{"compound": "ordered AlP₀.₂₅As₀.₇₅", "space_group": "Amm2, #38", "method": "PET-MAD-S 1.6 (machine-learned potential)", "volume [Å³ per atom]": 22.3}
{"compound": "chalcopyrite ZnGeAs2", "space_group": "I-42d", "method": "PBE+D3(BJ)", "volume [Å³ per atom]": 22.8, "experimental value": "volume 22.40 Å³/atom (diffraction)"}
{"compound": "Zr₂CN", "space_group": "R-3m, #166", "method": "DFT (LDA)", "density of states within about 0.4 eV of the Fermi level [states/eV per atom]": 0.253}
{"compound": "Ta₂NbSbO₁₀", "space_group": "Pm, #6", "system": "-1% uniaxial strain along [100]", "method": "DFT (PBE)", "longest distance from Ta to its first shell of neighbours [Å]": 2.270, "mean transverse strain [%]": 0.109}
{"compound": "ordered Cd₀.₂₅Zn₀.₇₅S₀.₅Se₀.₅", "space_group": "P3m1, #156", "system": "at 4 GPa", "method": "Stillinger-Weber (force field)", "volume [Å³ per atom]": 21.3}
{"compound": "ordered Sn₀.₂₅Ge₀.₂₅Si₀.₅O₂", "space_group": "P2/m, #10", "system": "+1.5% biaxial strain in the (001) plane", "method": "DFT (PBEsol)", "hole mass (harmonic mean over directions) [m_e]": 1.346, "energy relative to the unstrained cell [meV/atom]": 5.013, "mean in-plane stress, positive in tension [GPa]": 5.939}
{"compound": "AlB₃N₂P₂", "space_group": "P3m1, #156", "method": "GFN1-xTB (tight binding)", "density of states within about 0.2 eV of the Fermi level [states/eV per atom]": 0.196}
{"compound": "GaBGeO", "space_group": "P3m1", "system": "at 10 GPa", "method": "DFT (PBE)", "density of states within about 0.2 eV of the Fermi level [states/eV per atom]": 0.172}